HSE12 gives trigonal Mg2Pd3Sb (#164) a mean density of states in a window of roughly ±0.2 eV centred on E_F of 0.270 states/eV per atom.

DFT (r2SCAN) gives ZnB2O4 (C2/c) an electron effective mass m* of 0.54 m_0.

DFT (LDA) predicts that tetragonal GaNaSe2 (#122) has a softest optical mode frequency at q = 0 (negative if unstable) of 47.08 1/cm.

hybrid DFT (HSE06) predicts that Ni6FeSb (Cmmm) (remark: doubtful) has an E_form of -0.2 eV atom⁻¹.

SG4 predicts that tetragonal GeNi2PdPtSi (#99) (uniaxial strain ε = -0.8% along [110]) has a volume per atom of 13 Å³ per atom.

MACE-MPA-0 (machine-learned potential) gives NbRuCu (P63/mmc) a volume per atom of 14 Å³ per atom.

PET-MAD-S 1.6 (machine-learned potential) predicts that trigonal ordered Mg0.5Hg0.5S (#156) has a volume per atom of 24 Å³ per atom.

PBEsol+D3(BJ) gives orthorhombic AsB2P (#26) ((001) plane strained biaxially by +2.4%) a strain energy of 18.43 meV atom⁻¹ and an average in-plane normal stress (+ tensile, − compressive) of 9.649 GPa.

DFT (LDA) gives triclinic BiIrO6Sr2 (#2) (remark: not the ground state; doubtful: it includes the strain energy of another functional's geometry) an E_form of -2.2 eV atom⁻¹.

hybrid DFT (HSE06) predicts that trigonal AgBa2 (#164) has an elastic modulus C13 of 6.73 GPa, an elastic modulus C33 of 15.42 GPa, an elastic modulus C44 of 4.04 GPa, a Poisson's ratio (Voigt–Reuss–Hill average) of 0.311, a longitudinal sound speed in the polycrystalline material of 2.026 km/s and a polycrystalline shear wave velocity of 1.061 km/s.

DFT-PBEsol gives hexagonal MoPt6Ta (#187) a softest optical mode frequency at q = 0 (negative if unstable) of 79.07 1/cm, a phonon resistivity ρ_ph perpendicular to c at room temperature of 21.66 μΩ-cm, a phonon resistivity ρ_ph parallel to c at room temperature of 63.34 μΩ-cm, an e-ph coupling constant of 0.312 and an electronic mean free path at room temperature of 7.214 nm.

TM predicts that Sc2GaAl2N5 (I-4m2) (on the lattice of In2GaAl2N5) has a calculated lowest direct band-gap energy E_dir of 2.353 eV.

TM predicts that CrB-type BNi has a mean density of states in a window of roughly ±0.2 eV centred on E_F of 0.280 states/eV per atom and an average band velocity magnitude at E_F of 4.901 10⁵ m/s.

hybrid DFT (HSE06) gives orthorhombic Ag2LiNaSe4Zn2 (#21) (keeping the K2NaLiZn2Se4 lattice) a calculated electronic band gap of 1.1 eV.

PET-MAD-S 1.6+D3(BJ) (machine-learned potential) gives monoclinic BFS (#11) an E_form of -1.6 eV atom⁻¹.

r2SCAN+D3(BJ) predicts that monoclinic Au2Ga2SSe3 (#6) has a softest optical mode frequency at q = 0 (negative if unstable) of 43.93 1/cm.

DFT (r2SCAN) gives NaInS2 (C2) a volume per atom of 23 Å³ per atom. As measured, NaInS2 (R-3m) has a volume of 20.76 Å³/atom (diffraction).

DFT-PBEsol gives monoclinic MgSe3Te2Zn4 (#8) (+2% (001) biaxial strain, out-of-plane dimension fixed) a softest optical mode frequency at q = 0 (negative if unstable) of 49.08 1/cm.

HSE06+D3(BJ) gives orthorhombic ClIO2Tl2 (#25) a calculated electronic band gap of 0.6 eV.

PBEsol+D3(BJ) gives CuGaSiO4 (Imma) (remark: doubtful: it includes the strain energy of another functional's geometry) an E_form of -1.8 eV atom⁻¹.

DFT-PBEsol gives cubic AgCuMgZr (#216) a volume per atom of 17 Å³ per atom.

TASK gives RbBa2TaO5 (Immm) (+0.8% biaxial strain in the (010) plane) a calculated electronic band gap of 4.6 eV.

DFT-PBEsol gives orthorhombic At2H4Li5Na (#21) an E_form of -0.6 eV atom⁻¹.

r2SCAN+SOC predicts that WRu2Ir (Cmcm) has a mean density of states in a window of roughly ±0.2 eV centred on E_F of 0.603 states/eV per atom.

DFT-PBEsol gives orthorhombic OS8W3 (#65) an E_form of -0.1 eV atom⁻¹.

AM05 gives Al3B3As4Sb2 (P3m1) (-0.75% biaxial strain in the (0001) plane) (remark: doubtful: the k-mesh, or the interpolation on it, may be too coarse) a strain energy of 0.532 meV atom⁻¹ and an average in-plane normal stress (+ tensile, − compressive) of -0.871 GPa.

DFT-PBEsol predicts that K2Mg3PbP4 (C222) has an E_form of -0.4 eV atom⁻¹.

HSE06+D3(BJ) gives Zr4Ta4Se3S (I4mm) a mean density of states in a window of roughly ±0.4 eV centred on E_F of 0.371 states/eV per atom.

DFT-PBEsol predicts that orthorhombic Hg4SSe2Te (#25) has a volume per atom of 29 Å³ per atom.

PET-OMat-S (machine-learned potential) predicts that rhombohedral ordered In0.2Ga0.8P (#160) has a softest optical mode frequency at q = 0 (negative if unstable) of 47.15 1/cm.

DFT (r2SCAN) gives trigonal BaCa2O2SrTe2 (#156) a softest optical mode frequency at q = 0 (negative if unstable) of 47.78 1/cm, a mean electronic dielectric constant ε_∞ of 4.267, a mean long-wavelength refractive index of 2.066 and a birefringence n_∥ − n_⊥ relative to the optic axis of -0.024.

DFT (LDA) gives orthorhombic AsMgSb (#33) a calculated electronic band gap of 0.6 eV.